Simulation summary

Compound  Space group  System  Functional  Remark  Result  lab value
θ-Ga2Cu  P4/mmm  on the lattice of Al2Cu  PET-OMat-S (machine-learned potential)  -  elastic constant C44 27.25 GPa  -
B2 CuPd  Pm-3m  +2% biaxial strain in the (001) plane, other dimensions held  revPBE  -  calculated band gap 0.00 eV  unstrained CuPd (Pm-3m): band gap 0 eV (metallic, no gap)
α-Co  -  +0.8% (0001) biaxial strain  MEAM (force field)  -  lowest optical phonon at the zone centre (negative if imaginary) 159.0 cm⁻¹  -
orthorhombic Nb₂O₅  No. 55  -  r2SCAN  -  lowest optical phonon at the zone centre (negative if imaginary) 39.90 cm⁻¹; mean electronic relative permittivity 4.077; long-wavelength refractive index (mean over directions) 2.019  Nb2O5 (B, C2/c): refractive index 2.64 (at 632.8 nm)
IrPtCu2Al8  C222  -  PBEsol  -  density of states within about 0.4 eV of the Fermi level 0.395 states/eV per atom  -
Nb2Mo2CAs3  P3m1  -  vdW-DF  -  volume 16.1 Å³ per atom  -
B3 AlP  -  -  PBE  without LO-TO splitting  top optical phonon 428 cm⁻¹  zone-centre TO phonon 13.2 THz
monoclinic Al₅GaP₅As  No. 8  -  GFN1-xTB (tight binding)  -  volume 21.6 Å³ per atom  -
rhombohedral SnSi₁₃  No. 146  -  PBEsol  -  bulk modulus 88 GPa  -
tetragonal Ti₂LaNaO₆  No. 121  +1.2% (100) biaxial strain  PBEsol  -  calculated band gap 1.97 eV  -
orthorhombic Zn₃CdSe₄  No. 38  -  PBEsol  -  energy of formation -0.58 eV per atom  -
SbSBr  Pnma  -  r2SCAN+D3(BJ)  -  density 4.828 g/cm³; mean distance to the nearest neighbour 2.633 Å; lattice constant a 8.330 Å; lattice constant b 3.943 Å; lattice constant c 9.791 Å; mean distance from the Br site to its 2 nearest neighbours 2.925 Å  density 4.94 g/cm³ (298 K, X-ray), a = 8.2, b = 3.95, c = 9.7 Å (diffraction, on the paper's own axes)